First-principles data

* Pb₃CdBi (P2₁/m, No. 11), lattice parameters set to In₃CdBi values: BEEF-vdW DOS within ~0.2 eV of E_F 0.538 states/eV per atom
* In7PAs6 (R3m): PBEsol atomic volume 28 Å^3/atom
* TiMoReS6 (P3m1): r2SCAN DOS within ~0.2 eV of E_F 0.335 states/eV per atom, spin polarization near E_F 47.35 %, largest local spin magnetic moment μ_spin 0.486 μB
* Ni₄Au₂CuAgPb₈ (C2/m, No. 12), under 1 GPa: PBEsol atomic volume 21 Å^3/atom
* C₇H₁₁NO₅ (P1̄, No. 2), uniaxial [010] strain of +2%, laterally clamped: r2SCAN+D3(BJ) (remark: doubtful) m_e* 6.70 m_0
* ordered Ga₀.₄Sc₀.₆N (I4/mmm, No. 139), lattice parameters set to Ga₂Al₃N₅ values: HSE06 theoretical minimum direct energy gap 0.965 eV
* MoIr₅Si₄ (P4/mmm, No. 123): PBEsol DOS within ~0.2 eV of E_F 0.445 states/eV per atom
* ordered PbS₀.₂₅Se₀.₅Te₀.₂₅ (I4̄2m, No. 121): rSCAN (remark: doubtful: it includes the strain energy of another functional's geometry) E_f -0.4 eV per atom
* LaFe₂Zn₂C (P4/mmm, No. 123): mBEEF net magnetization 0.7 μB/atom
* Sc₃VCo₄ (P4/mmm, No. 123): SevenNet-0 (machine-learned potential) lowest zone-center optical phonon frequency (negative if imaginary) 57.25 cm^-1
* Sc₂Au₂Zn₃ (C2/m, No. 12): GAM (remark: doubtful: it includes the strain energy of another functional's geometry) E_f -0.2 eV per atom
* Ta3W6Mo2 (C2/m): TM theoretical band-gap energy 0.0 eV
* Nb₄GaC₃ (P6₃/mmc, No. 194), biaxial ε_∥ = +1.6%, (0001) plane: LDA DOS within ~0.4 eV of E_F 0.315 states/eV per atom
* KTlO (C2/m, No. 12), -2.4% strain applied along the [010] axis: PBEsol unit cell dimension a 12.94 Å, b 3.518 Å, length of lattice vector c 6.279 Å, crystal density 6.328 g/cm³, mean NN distance 2.449 Å, minimum first-shell coordination distance d_min of Tl 2.357 Å [expt.: KTlO (C2/m): a = 12.87, b = 3.621, c = 6.286 Å (structure determination, on the paper's own axes)]
* BaCd₃O₄ (Cmmm, No. 65): MACE-MPA-0 (machine-learned potential) E_f -1.4 eV per atom
* NiIn₂SnO₆ (R3, No. 146): SevenNet-l3i5 (machine-learned potential) lowest zone-center optical phonon frequency (negative if imaginary) 117.3 cm^-1